Calculated properties

Within MACE-MPA-0 (machine-learned potential), AuMnZr6 [Pmmm, orthorhombic] is found to have a cell volume per atom of 20.9 Å³/atom. Within DFT-r2SCAN, VTaRu2O8 [Imm2, orthorhombic] (biaxial ε_∥ = -1.2%, (010) plane) is found to have a cell volume per atom of 10.4 Å³/atom. In2Te3 (indium(III) telluride) [I41md, tetragonal] was studied in PET-MAD-S 1.6+D3(BJ) (machine-learned potential), where its cell volume per atom equals 39.9 Å³/atom. In the lab, In2Te3 (F-43m) shows a volume of 35.18 Å³/atom (diffraction). Within DFT-PBEsol, AuAgLa2O4 [P-1, triclinic] (under uniaxial strain of +2% in the [010] direction) is found to have a cell volume per atom of 17.9 Å³/atom. Within PET-OMat-S (machine-learned potential), NiSr2I [P21/m, monoclinic] is found to have a cell volume per atom of 33.8 Å³/atom. ZrLa2CaO6 [R-3, rhombohedral] was studied in DFT-PBEsol, where its cell volume per atom equals 14.7 Å³/atom. Within HSE06+D3, Kr [Im-3m] (at 1 GPa) is found to have a cell volume per atom of 42.7 Å³/atom. Ga2In2Au7 [C2/m, monoclinic] (biaxial ε_∥ = -1%, (001) plane) was studied in DFT-PBEsol, where its cell volume per atom equals 19.3 Å³/atom. Within DFT-PBEsol, ZnMgSrF6 [P312, trigonal] (biaxial ε_∥ = +1%, (0001) plane) is found to have a cell volume per atom of 14.0 Å³/atom. Within DFT-PBEsol, Al4N2PAs [R3m] (+1.2% biaxial strain in the (11-20) plane) is found to have a cell volume per atom of 15.6 Å³/atom. Ni6PtPd3 [Cm, monoclinic] (Cm ordering, 36% unlike pairs) was studied in EAM (force field), where its cell volume per atom equals 12.5 Å³/atom. Within DFT-PBEsol, Cu6AgNi [Pmm2, orthorhombic] is found to have a cell volume per atom of 11.9 Å³/atom. Within DFT-HSE06, YNiAl4Si2 [R-3m] is found to have a cell volume per atom of 18.1 Å³/atom. SnNi2Y2 [Immm, orthorhombic] was studied in DFT-PBEsol, where its cell volume per atom equals 19.3 Å³/atom. Within vdW-DF-C09, MoCaF6 [Fm-3m, cubic] is found to have a cell volume per atom of 18.5 Å³/atom. Within PET-MAD-S 1.6 (machine-learned potential), Ga3AgIr4 [P4/mmm, tetragonal] is found to have a cell volume per atom of 14.3 Å³/atom. Within DFT-r2SCAN, PbAu3Ag [C2/c, monoclinic] (remark: doubtful: it relaxed to a cell whose proportions differ from the given one's by over 8%) is found to have a cell volume per atom of 19.8 Å³/atom. NbSrPS2 [P4/mmm, tetragonal] was studied in DFT-PBEsol, where its cell volume per atom equals 22.2 Å³/atom. PbCa2O3 [P-3m1, trigonal] was studied in SevenNet-0+D3(BJ) (machine-learned potential), where its cell volume per atom equals 15.0 Å³/atom. Within r2SCAN+D3(BJ), Ag2TeCl6 [R-3, rhombohedral] (biaxial ε_∥ = +1%, (11-20) plane) is found to have a cell volume per atom of 25.2 Å³/atom. Ni4Ca7Sr [P1, triclinic] was studied in DFT-r2SCAN, where its cell volume per atom equals 29.9 Å³/atom. Within DFT (LDA), Li5PO5 [C2/m] is found to have a cell volume per atom of 7.8 Å³/atom. Li2Al [Cmcm] was studied in DFT-HSE06, where its cell volume per atom equals 16.5 Å³/atom. Within DFT-HSE06, Al3InP2As2 [Cmm2, orthorhombic] is found to have a cell volume per atom of 22.8 Å³/atom.